orthorhombic silicon(IV) sulfide (Ibam) (+3.6% strain applied along the [100] axis) was studied in HSEsol, where its computed lowest direct band-gap energy E_dir equals 4.040 eV. Measurements on AlP (F-43m) at ambient pressure find a smallest direct gap of 3.62 eV (experimental value from Madelung's handbook). Within HSE06, zinc-blende aluminium phosphide (at 4 GPa) is found to have a computed lowest direct band-gap energy E_dir of 4.637 eV.